crystal  space group  functional  remark  result  experiment
rhombohedral NaMgCl₃  R3̄, rhombohedral  HSE06 hybrid DFT  -  calculated direct band gap 6.77 eV  -
RbGeCl3  Ama2  HSEsol  -  calculated direct band gap 4.57 eV; calculated density 2.83 g cm⁻³; energy relative to competing phases 6 meV per atom  RbGeCl3 (P21/m): optical gap = 3.9 eV (powder, UV-visible absorption edge)
hexagonal Ar₄CsKTe  P6̄m2, hexagonal  HSE06 hybrid DFT  -  calculated direct band gap 2.50 eV  -
cubic cadmium polonide (CdPo)  F4̄3m, cubic  HSE06 hybrid DFT  -  calculated direct band gap 0.18 eV  -
PdGeF6  R-3  r2SCAN meta-GGA  -  calculated direct band gap 2.55 eV  -
tetragonal InAlSiS₄  I4̄, tetragonal  HSE06 hybrid DFT  -  calculated direct band gap 3.27 eV  -
orthorhombic Tl₄(CO₃)Cl₂  Amm2, orthorhombic  HSE06 hybrid DFT  -  calculated direct band gap 2.91 eV  -
cubic K₃AcO₃  Pm3̄m, cubic  HSE06 hybrid DFT  -  calculated direct band gap 2.47 eV  -
Ra2DyBiO6  Fm-3m  HSE06 hybrid DFT  4f levels left out  calculated direct band gap 3.78 eV  -
tetragonal RuRhGaGe₂  P4̄c2, tetragonal  HSE06 hybrid DFT  -  calculated direct band gap 0.18 eV  -
2H-copper(I) ferrite  P6₃/mmc, hexagonal  DFT (PBE)  -  calculated direct band gap 0.32 eV  -
trigonal Ni₇Ga₂O₁₀  P3̄m1, trigonal  r²SCAN+U  -  calculated direct band gap 0.90 eV  -